We ran r2SCAN+U on Sr16MgCo7Nb8O48 (R-3, #148) (remark: the magnetic order is undecided) and found that its largest atomic moment is 0.98 μB, its magnetisation is 0.01 T and its lead of parallel spins over the best other order is 0.0 meV per magnetic atom.
We ran HSE06 on indium aluminum oxide (In3AlO6) (R-3, #148) and found that its calculated least direct gap is 3.49 eV and its calculated band gap with spin-orbit coupling is 3.34 eV.
When the (20-1) surface of NpTi2O6 (C2/m) is calculated with r2SCAN (remark: on (20−1), C next to Ti, H to O), the energy of CH4's fragments side by side in r2SCAN is 0.61 eV.
We ran r2SCAN+rVV10 on the (01-1) facet of lithium zirconium telluride (LiZr5Te10) (P-1, #2) and found that its work function is 4.25 eV.
When FeCuAl (P4/nmm) is calculated with r2SCAN, for its lowest face, the surface energy is 1.68 J/m² and the work function is 4.78 eV.
We ran r2SCAN+rVV10 on SrPdIn (Pnma) and found that its elongation of the equilibrium shape is 1.05, its flatness of the equilibrium shape is 1.11, its share of the equilibrium shape on its main form of face is 36 %, its mean surface energy of the equilibrium shape is 0.893 J/m², its formation energy of a 5 nm particle is -0.540 eV per atom and its sphericity of the equilibrium shape is 0.94.
We ran r2SCAN on copper magnesium iridium oxide (CuMg2IrO6) (P21/c, #14) and found that its magnetic moment is 0.00 μB per atom.
When zirconium titanium nitride (ZrTi3N4) (Cmmm, #65) is calculated with HSE06, the calculated band gap is 0.00 eV.
When La4Si2I (R-3m, #166) is calculated with r2SCAN+rVV10, the bulk modulus is 36 GPa.
When Sr16Y8Ta7NbO48 (I4/m, #87) is calculated with r2SCAN, the calculated band gap is 4.21 eV.
We ran r2SCAN on the (20-21) facet of hafnium copper germanide (Hf3Cu4Ge2) (P-62m, #189) and found that its work function is 4.13 eV.
When the (10-17) facet of V6Fe7 intermetallic (R-3m, #166) is calculated with r2SCAN, the surface energy is 2.58 J/m².
We ran HSE06 on calcium aluminum selenide (CaAl2Se4) (Cccm, #66) and found that its magnetic moment is 0.00 μB per atom.
We ran r2SCAN on Zr5Ge3C(21-30) (P63/mcm, #193) and found that its work function is 4.36 eV.
We ran r2SCAN on LiLa(CN2)2 (P21/m, #11) and found that its bulk modulus is 82 GPa.
We ran r2SCAN on a dilute solid solution of zinc in niobium silicide (NbSi) (Cmcm, #63) and found that its heat of solution of Zn is 0.19 eV, its heat of solution of Zn at saturation is 0.19 eV and its change of volume by one atom of Zn is 1.6 Å³.
We ran r2SCAN on Ni5Ir4 (I4/mmm) and found that its magnetic moment is 0.45 μB per atom.
We ran r2SCAN on the (111) facet of platinum zinc silicide (Pt5ZnSi) (P4/mmm, #123) and found that its work function is 5.14 eV.
We ran r2SCAN on the (001) facet of La2Cu5Ga3 intermetallic (P4mm, #99) and found that its surface energy is 1.28 J/m².
When Pb8In15SbO40 (Cm) is calculated with HSE06, the calculated band gap is 0.00 eV.
We ran r2SCAN, from the Fermi surface on FeCo4Al3 intermetallic (P4/mmm, #123) and found that its mean plasma frequency is 3.84 eV.
When the (0001) facet of Li2Cu3Zn intermetallic (R-3m, #166) is calculated with r2SCAN, the surface energy is 1.09 J/m².
We ran r2SCAN+U+rVV10 on molybdenum(III) chloride (P-31c, #163) and found that its volume is 24.3 Å³ per atom. In experiments on MoCl3 (C2/c), the volume is 22.32 Å³/atom (diffraction).
When a neutral Zn vacancy in TiPtZn2 intermetallic (F-43m, #216) is calculated with r2SCAN with the RPA's correction, the energy of a vacancy of Zn with the RPA's correction is 0.58 eV.
We ran GW (G0W0 from r2SCAN) on strontium indium oxide (Sr3In2O6) (I4/mmm, #139) (start: r²SCAN) and found that its calculated band gap is 2.75 eV.
We ran r2SCAN on NaCl-type thorium nitride and found that its bulk modulus is 187 GPa. In the lab, it shows a bulk modulus of 175 GPa (298 K).
When barium strontium tantalum oxide (BaSr7Ta16O48) (Cm, #8) is calculated with r2SCANh, the calculated band gap with spin-orbit coupling is 4.64 eV, the density is 7.70 g/cm³ and the energy above competing phases is 4 meV/atom.
We ran r2SCAN on U2Pt2In intermetallic (P4/mbm, #127) and found that its formation energy is -0.80 eV per atom.
When the (015) facet of V2Cu intermetallic (Immm, #71) is calculated with r2SCAN, the surface energy is 2.31 J/m².
We ran HSE06 on scandium digermanate (Fd-3m, #227) and found that its formation energy is -2.64 eV per atom.
When zinc-blende AlAs (F-43m) is calculated with HSE06 with spin-orbit coupling where it matters, at 300 K, the density-of-states mass of the holes in HSE06 is 0.92 mₑ.
When the (210) facet of hafnium copper germanide (HfCuGe) (Pnma, #62) is calculated with the study of adsorption in HSE06 (starting from r2SCAN's structures), the adsorption energy of O by HSE06 is -1.002 eV.